Simulation summary

At the PBEsol level, cubic Sn3Y (uniaxially strained by -2.4% along [111]) shows a mean atomic volume of 24.9 A^3/atom. At the PBEsol level, ScLuSi2O7 (C2) shows a mean atomic volume of 12.0 A^3/atom. According to SevenNet-0 (machine-learned potential), Rh2SrP2 (I4/mmm) has a mean atomic volume of 19.1 A^3/atom. According to PBE, strontium hafnate (P4mm) has a mean atomic volume of 14.4 A^3/atom. At the r2SCAN+rVV10 level, wurtzite aluminum nitride (-1.5% (0001) biaxial strain) shows a mean atomic volume of 10.1 A^3/atom. In the lab, unstrained AlN (P63mc) shows a volume of 10.43 Å³/atom (diffraction). At the PBEsol level, VScSiGe (Pmc2_1) (-2.4% (100) biaxial strain) shows a mean atomic volume of 15.2 A^3/atom. At the PBEsol level, Mo2W2BP (P2_1) (uniaxially strained by +1% along [100]) shows a mean atomic volume of 13.9 A^3/atom. According to GFN1-xTB (tight binding), ordered Hf0.25Zr0.75S2 (P-4m2) (external pressure of 3 GPa) has a mean atomic volume of 20.1 A^3/atom. At the PBEsol level, CrB-type IrTh shows a mean atomic volume of 22.7 A^3/atom. At the MACE-MPA-0 (machine-learned potential) level, ordered Hf0.5Zr0.5O2 (Pmmn) shows a mean atomic volume of 11.5 A^3/atom. At the PET-OMat-S (machine-learned potential) level, CrLiC2O6 (R32) shows a mean atomic volume of 10.2 A^3/atom. According to PBEsol, tetragonal SnTiO3 (P4mm) has a mean atomic volume of 12.9 A^3/atom. At the PBE level, CoFe2MnB2 (Cm) (+0.8% (001) biaxial strain) shows a mean atomic volume of 8.9 A^3/atom. According to PET-OMat-S (machine-learned potential), Si2CO6 (C2) (-1.5% (001) biaxial strain) has a mean atomic volume of 10.5 A^3/atom. At the PBE level, rhombohedral potassium niobate (+2% (0001) biaxial strain) shows a mean atomic volume of 13.8 A^3/atom. Experiment gives unstrained KNbO3 (P4mm) a volume of 12.98 Å³/atom (diffraction). At the MACE-MPA-0 (machine-learned potential) level, Co3PtGeSi3 (Pm) (+2.4% (001) biaxial strain) shows a mean atomic volume of 13.3 A^3/atom.